Simulation summary

According to evGW0@r2SCAN, ordered In0.5Ga0.25Al0.25P (Pm) has a theoretical lowest direct bandgap of 1.969 eV.

According to LDA, MgCd2ZnO4 (P3m1) (remark: doubtful: the gap is so narrow that the bands may be crossed or inverted) has a theoretical lowest direct bandgap of 0.099 eV.

In the lab, BiSBr (Pnma) shows a smallest direct gap of 2.25 eV (nanostructure, optical absorption). At the r2SCAN50 level, BiSBr (P6_3mc) shows a theoretical lowest direct bandgap of 4.404 eV.

According to HSE06, barium strontium mercury antimonide (BaSrHgSb2) (Cmc2_1) has a theoretical lowest direct bandgap of 0.591 eV.

According to vdW-DF-cx, ordered Cd0.4Zn0.6S0.8Se0.2 (I-4m2) has a theoretical lowest direct bandgap of 1.382 eV.

According to r2SCANh, scandium gold germanide (ScAuGe) (F-43m) has a theoretical lowest direct bandgap of 1.357 eV.

According to HSE06, ordered Sc0.75Al0.25N (Pm-3m) (pressurized to 15 GPa) has a theoretical lowest direct bandgap of 1.306 eV.

At the HISS level, W3Se2Te4 (P-6m2) (-1.6% uniaxial strain along [0001]) shows a theoretical lowest direct bandgap of 0.561 eV.

According to HSE06+D3(BJ), Ti3WSSe7 (P3m1) (using the WMo3SSe7 cell parameters) (remark: doubtful) has a theoretical lowest direct bandgap of 0.907 eV.

According to HSE06+D3(BJ), hafnium titanium selenide (Hf2TiSe6) (R-3) (+1.5% isotropic strain within the (0001) plane) has a theoretical lowest direct bandgap of 1.166 eV, an energy difference ΔE with respect to the unstrained lattice of 4.835 meV atom⁻¹ and a half-trace of the in-plane stress tensor (compression negative) of 2.228 GPa.

Experiment gives unstrained CdBa2TeO6 (I4/m) a band gap of 3.3 eV (powder, diffuse reflectance). At the DD-RSH-CAM level, CdBa2TeO6 (R-3) (+2.4% isotropic strain within the (0001) plane) shows a theoretical lowest direct bandgap of 4.056 eV.

According to PBEsol0, ZrTi2Pt3Si3 (P3m1) (-1% biaxial strain in the (0001) plane) has a theoretical lowest direct bandgap of 2.899 eV.